DFT results

1. YAgSeS (P3m1), 1/1 superlattice: LDA mean electronic relative permittivity 7.948, long-wavelength refractive index (mean over directions) 2.819, birefringence (extraordinary less ordinary index) -0.013
2. Ta₂WTi (Fm3̄m), keeping the Ta₂WCu lattice: HSE06 (remark: without LO-TO splitting) highest zone-center phonon 239 cm⁻¹
3. Mg₂Si (Fm3̄m): LDA volume 20.7 Å³ per atom; vs lab value: volume 21.22 Å³/atom (diffraction)
4. SrTiF₅ (C2/c), at 4.5 gigapascals: r2SCAN lowest optical phonon at the zone centre (negative if imaginary) 64.17 cm⁻¹